Calculated properties

| compound | space group | case | expt. | functional | remark | result |
|---|---|---|---|---|---|---|
| Co$_{2}$GeNi$_{2}$Si | Pm | point defect Pt$_{Ni}$ (next to 5 Co, 2 Ge, 3 Ni and 3 Si), Pt doping level: 25% | - | RPBE | - | D(E) averaged from about 0.4 eV below to about 0.4 eV above E$_{F}$ 0.706 states/eV per atom; spin polarization near the Fermi level -27.65 %; net magnetic moment of the simulation cell (spin only) 2.006 Bohr magnetons; highest spin moment of any atom 0.641 Bohr magnetons |
| O$_{3}$SnZn | C2/m | (001) surface, 15.3 Å thick film | - | WC | - | conduction band minimum below the vacuum level 6.02 eV |
| BaSrTi2O6 | R3m | - | Ba0.5Sr0.5TiO3 (alloy, Pm-3m): optical gap = 3.2 eV (film, spin-coated at 8000 rpm on Si(100), annealed 850 C, reflectance Tauc plot) | DFT-r2SCAN | - | theoretical largest spacing between adjacent energy levels near the Fermi level 2.640 eV; theoretical ε(lowest unoccupied) − ε(highest occupied) 2.640 eV |
| BaS$_{2}$ | C2/c | (010) surface, 7.2 Å thick film | - | DFT-PBE | - | VBM depth below vacuum 3.56 eV |
| O$_{9}$Pb$_{3}$Ti$_{2}$Zr | P4mm | point defect Li$_{Pb}$ (site 3 of 3), 1 in every 6 substituted | - | PET-OMat-S (machine-learned potential) | - | substitution energy E$_{sub}$ -0.44 eV |
| Co$_{2}$Fe$_{3}$Ni | P4/mmm | (110) surface, 6.1 Å thick film | - | DFT-PBEsol | - | D(E) averaged from about 0.2 eV below to about 0.2 eV above E$_{F}$ 0.751 states/eV per atom; highest spin moment of any atom 2.988 Bohr magnetons |
| GaInN$_{2}$ | Pmn2$_{1}$ | (100) surface, 5.1 Å thick film | - | DFT-PBE | - | VBM depth below vacuum 5.28 eV |
| AgAsBa | P6$_{3}$/mmc | (11-20) surface, 9.1 Å thick film | - | DFT-PBEsol | - | conduction band minimum below the vacuum level 2.96 eV |
| WGe2 | I4/mmm | (100) surface, 14.9 Å film | - | DFT-PBEsol | - | theoretical energy gap 0.00 eV |
| Ga5NP3As | Imm2 | (100) surface, 5.6 Å film | - | DFT (LDA) | - | theoretical energy gap 0.00 eV |
| Re$_{2}$S$_{2}$Sb | P2$_{1}$/m | - | - | DFT-PBE | - | E$_{form}$ -0.12 eV/atom |
| GeNiSi | F-43m | (110) surface, 4.0 Å thick film | - | DFT-PBEsol | doubtful: it includes the strain energy of another functional's geometry | surface energy σ 1.22 J m-2 |
| β-AlGaO$_{3}$ | - | - | AlGaO3 (alloy, R-3c): band gap = 6.45 eV (film, XPS energy-loss onset) | GW (G0W0@PBE) | - | theoretical energy gap 5.28 eV |
| La9Pd4Pt2 | P1 | - | - | DFT-r2SCAN | - | volume per atom 28.1 Å3/atom |
| GeLi$_{2}$O$_{3}$ | Cmc2$_{1}$ | (100) surface, 4.8 Å thick film | - | RPBE | doubtful: it includes the strain energy of another functional's geometry | surface energy σ 0.45 J m-2 |
| 2H-S$_{2}$Ta | P6$_{3}$/mmc | free-standing 2D crystal, 1L nanosheet | - | PBE+D3(BJ) | - | energy of cleavage 0.56 J m-2 |
| BiLi$_{5}$ | R32 | point defect Va$_{Bi}^{×}$, 24-atom supercell | - | SCAN | - | D(E) averaged from about 0.4 eV below to about 0.4 eV above E$_{F}$ 0.396 states/eV per atom |
| AlGaInN$_{3}$ | P2$_{1}$ | (001) surface, 4.9 Å thick film | - | DFT-r2SCAN | - | conduction band minimum below the vacuum level 4.38 eV |
| ScGaAl2O6 | R3 | neutral O vacancy (site 2 of 2), 40-atom cell, from the pure elements | - | rSCAN | doubtful: it includes the strain energy of another functional's geometry | energy of formation 6.25 eV |
| Cd$_{4}$MgO$_{5}$ | Cm | - | - | DFT-PBEsol | - | volume per atom 15.3 Å3/atom |
| Mg2CdZnO4 | P4mm | - | - | DFT-PBEsol | - | hole effective mass (harmonic mean over directions) 0.675 mₑ; Hill-averaged shear modulus G$_{H}$ 69.78 GPa; Young's modulus E in the Hill approximation 182.2 GPa; stiffness matrix element C11 273.9 GPa; stiffness matrix element C12 92.36 GPa |
| B20 NiSi | - | (001) surface, 6.7 Å thick film | - | DFT-PBE | - | D(E) averaged from about 0.2 eV below to about 0.2 eV above E$_{F}$ 0.378 states/eV per atom |
| rhombohedral LaAlO3 | R-3c | (11-20) surface, 5.4 Å film | - | DFT-PBE | - | surface energy σ 1.05 J m-2 |
| PdAg2 | C2/m | (100) surface, 8.5 Å film | - | DFT-PBE | - | theoretical energy gap 0.00 eV |
| InSb$_{3}$Se$_{2}$Te$_{4}$ | Pm | free-standing 2D crystal, 1L nanosheet | - | PBE+D3(BJ) | doubtful | VBM depth below vacuum 4.76 eV |
| AsCo$_{2}$Ga | P2$_{1}$ | - | - | DFT-PBE | without LO-TO splitting | highest optical phonon frequency at Γ 294 cm⁻¹ |
| FTa$_{2}$ | Fmmm | - | - | rev-vdW-DF2 | - | D(E) averaged from about 0.4 eV below to about 0.4 eV above E$_{F}$ 0.665 states/eV per atom |
| HfZrSi2O8 | I-4m2 | neutral Si vacancy (site 2 of 2), 36-atom cell | - | DFT-PBE | - | net magnetic moment of the simulation cell (spin only) 3.998 Bohr magnetons; highest spin moment of any atom 0.695 Bohr magnetons |
| 1T-Se$_{2}$Sn | P-3m1 | free-standing 2D crystal, 3 ML | Se2Sn (P-3m1): electron affinity = 5.18 eV (n-type) | PBEsol+D3 | - | conduction band minimum below the vacuum level 5.25 eV |
| CNZr$_{3}$ | R-3 | (0001) surface, 21.1 Å thick film | - | DFT-PBE | doubtful: it includes the strain energy of another functional's geometry | surface energy σ 2.93 J m-2 |
| AgI$_{4}$In | P-3m1 | point defect S$_{I}$ (site 3 of 4), 1 in every 24 substituted | - | PBE+D3(BJ) | - | substitution energy E$_{sub}$ 0.21 eV |
| CCrMoN | P3m1 | - | - | DFT-PBE | doubtful | D(E) averaged from about 0.2 eV below to about 0.2 eV above E$_{F}$ 0.509 states/eV per atom; average Fermi velocity 3.961 10⁵ m/s; Hill-averaged shear modulus G$_{H}$ 228.8 GPa; Young's modulus E in the Hill approximation 560.3 GPa; stiffness matrix element C11 573.0 GPa; stiffness matrix element C12 193.3 GPa |